{"formula": "BaCrSe3", "sg": "C2221", "xc": "r2SCAN+rVV10", "average volume per atom [Å³/atom]": 24.8}
{"formula": "Mg₅In₆Sn", "sg": "Immm, #71", "xc": "r2SCAN", "average volume per atom [Å³/atom]": 23.4}
{"formula": "cobalt antimony sulfide", "sg": "Pca2₁, #29", "xc": "r2SCAN", "average volume per atom [Å³/atom]": 16.6, "experiment": "CoSbS (Pmn21): volume 17.15 Å³/atom (diffraction)"}
{"formula": "MgCu", "sg": "Pm3̄m, #221", "xc": "r2SCAN", "average volume per atom [Å³/atom]": 15.2}
{"formula": "Li₂AgTcF₈", "sg": "Cmmm, #65", "xc": "r2SCAN", "average volume per atom [Å³/atom]": 12.1}
{"formula": "holmium polonide", "sg": "Fm3̄m, #225", "xc": "r2SCAN+rVV10", "average volume per atom [Å³/atom]": 30.4, "experiment": "volume 29.79 Å³/atom (diffraction)"}
{"formula": "Ag₄Se₂S", "sg": "C2/m, #12", "xc": "r2SCAN", "average volume per atom [Å³/atom]": 20.9}
{"formula": "NaGdTe₄", "sg": "P4/nbm, #125", "xc": "r2SCAN+rVV10", "average volume per atom [Å³/atom]": 30.7}